Computed values

[PBE+D3(BJ)] 2H-TaS2 (P6_3/mmc), at 3 GPa: cell length a = 3.272 angstrom, c lattice constant = 11.63 angstrom, mass density = 7.549 g/cm³, mean nearest-neighbour distance = 2.454 angstrom, distance from tantalum to the closest atom in its first coordination shell = 2.454 angstrom, maximum first-shell bond length around tantalum = 2.454 angstrom; vs observed: TaS2 (P63/mmc) at ambient pressure: a = 3.315 Å (powder X-ray diffraction); TaS2 (hexagonal, P63/mmc) at ambient pressure: density = 6.86 g/cm³
[GGA-PBE] WZ AlAs: θD from the mean sound velocity = 381.6 K; vs observed: AlAs (sphalerite, F-43m): Debye temperature = 400 K
[GGA-PBEsol] trigonal GeSiO4 (P-3m1): theoretical direct band gap = 3.881 eV
[PBEsol+U] Zn2Ga3AlO8 (R-3m): electron effective mass m* = 0.27 m0
[rigid-ion Morse (force field)] rhombohedral BaTiO3, +1% biaxial strain in the (0001) plane (remark: doubtful): strain energy = 2.927 meV/atom, mean in-plane stress (negative in compression) = 3.605 GPa
[GGA-PBEsol] BaCaTi2O6 (Imm2), +1% biaxial strain in the (001) plane: directionally averaged hole effective mass (harmonic mean) = 1.377 m0, strain energy = 2.432 meV/atom, mean in-plane stress (negative in compression) = 3.401 GPa
[SevenNet-l3i5 (machine-learned potential)] orthorhombic HfTiO4 (Pmn2_1): V/N = 11.7 Å3/atom
[PW91] wurtzite CdSe (P63mc), -0.8% biaxial strain in the (0001) plane: strain energy = 0.737 meV/atom, mean in-plane stress (negative in compression) = -0.595 GPa
[PBE+U] Sr2Fe7F18 (P-1): magnetization M = 0.15 Bohr magnetons per atom
[SevenNet-l3i5 (machine-learned potential)] Hf2N (P42/mnm), +2.4% biaxial strain in the (001) plane: lowest q = 0 optical phonon frequency ν_opt (minus sign if imaginary) = 30.55 cm⁻¹
[r²SCAN] orthorhombic Ti2N2O (Cmc2_1), -1% biaxial strain in the (100) plane: electron effective mass m* = 0.95 m0
[GFN1-xTB (tight binding)] anatase (TiO2), -1.5% biaxial strain in the (001) plane: strain energy = 3.155 meV/atom, mean in-plane stress (negative in compression) = -3.283 GPa